Calculated properties

Ti2ZnN (Cmcm) by HSE → density of states within about 0.4 eV of the Fermi level 0.386 states/eV per atom
Mg2Cu (P63/mmc) by EAM (force field) → volume 19.2 Å³/atom; vs measured: Mg2Cu (Fddd): volume = 18.22 Å³/atom (diffraction)
La3GeSeS (C2) by HSE → density of states within about 0.4 eV of the Fermi level 0.282 states/eV per atom, energy of mixing from La3GeSe2 and La3GeS2 in the Immm structure 4.500 meV/atom
Zr2WSi2 (P4/mbm) by r²SCAN → volume 17.0 Å³/atom
BaCaMgAu2 (I-4m2) by MS2 (remark: doubtful: it includes the strain energy of another functional's geometry) → energy of formation -0.54 eV/atom
Ta2RuNi (P4/mmm) by DFT-LDA → volume 14.4 Å³/atom
CaTiPt2Sn (I-4m2), with the lattice vectors of CaTiPt2Al by PET-MAD-S 1.6 (machine-learned potential) → lowest optical phonon at the zone centre (negative if imaginary) 91.83 cm⁻¹
ordered Mg0.25Hg0.75S (P3m1) by r²SCAN → energy of formation -0.58 eV/atom
Mg5ZnS2Se2Te2 (P1) by r²SCAN+D4 → volume 26.3 Å³/atom
LaMg6Al2 (P4/mmm) by PBEsol+D3(BJ) → volume 22.0 Å³/atom
LaPd4Zn (Cmmm) by GGA-PBEsol → density of states within about 0.2 eV of the Fermi level 0.390 states/eV per atom, shear modulus (Hill average) 49.46 GPa, Young's modulus (Hill average) 132.6 GPa, Poisson's ratio (Hill average) 0.340, longitudinal speed of sound in a polycrystal 4.540 km/s, transverse speed of sound in a polycrystal 2.235 km/s
CuBC4N4 (P-43m), +1.2% biaxial strain in the (111) plane by N12 → lowest optical phonon at the zone centre (negative if imaginary) 100.0 cm⁻¹, mean electronic relative permittivity 2.925, long-wavelength refractive index (mean over directions) 1.710, birefringence (extraordinary less ordinary index) -0.009